DFT results

strontium gold silicide Sr2Au3Si (R-3m) by optB88-vdW (remark: without LO-TO splitting) → highest Γ-point phonon frequency 183 cm⁻¹
In2AlGaSe6 (P1), at 6 GPa by DFT-r2SCAN (remark: without LO-TO splitting) → highest Γ-point phonon frequency 430 cm⁻¹
yttrium aluminum silicide Y2AlSi2 (Immm), +0.5% (001) biaxial strain by HISS (remark: without LO-TO splitting) → highest Γ-point phonon frequency 394 cm⁻¹
CdZn3S3Te (Cm), +1.5% uniaxial strain along [100] by PET-OMAD-S (machine-learned potential) (remark: without LO-TO splitting) → highest Γ-point phonon frequency 300 cm⁻¹
ordered Cd0.5Hg0.5Se0.25Te0.75 (Pmm2) by DFT-PBEsol (remark: without LO-TO splitting) → highest Γ-point phonon frequency 166 cm⁻¹
awaruite (Ni3Fe), +2.4% (001) biaxial strain by EAM (force field) (remark: without LO-TO splitting) → highest Γ-point phonon frequency 310 cm⁻¹
intermetallic Au5Ag (P-62m) by PET-OMAD-S (machine-learned potential) (remark: without LO-TO splitting) → highest Γ-point phonon frequency 149 cm⁻¹
intermetallic TaNi6In (P4/mmm) by DFT-PBEsol (remark: without LO-TO splitting) → highest Γ-point phonon frequency 264 cm⁻¹
intermetallic Lu2PdAg (P4/mmm), under uniaxial strain of +1.5% in the [110] direction by DFT-HSE06 (remark: without LO-TO splitting) → highest Γ-point phonon frequency 126 cm⁻¹
Cs2KRbPt2C4 (Cm), -3% biaxial strain in the (010) plane by PET-OMat-S (machine-learned potential) (remark: without LO-TO splitting) → highest Γ-point phonon frequency 1905 cm⁻¹
cadmium(II) telluride (CdTe), under uniaxial strain of -1.6% in the [110] direction by bond-order (force field) (remark: without LO-TO splitting) → highest Γ-point phonon frequency 186 cm⁻¹; vs expt.: unstrained CdTe (F-43m): highest zone-centre phonon = 141 cm⁻¹ (Raman scattering)
Si3Se4 (Pbam), -1.6% uniaxial strain along [010] by DFT-PBEsol (remark: without LO-TO splitting) → highest Γ-point phonon frequency 387 cm⁻¹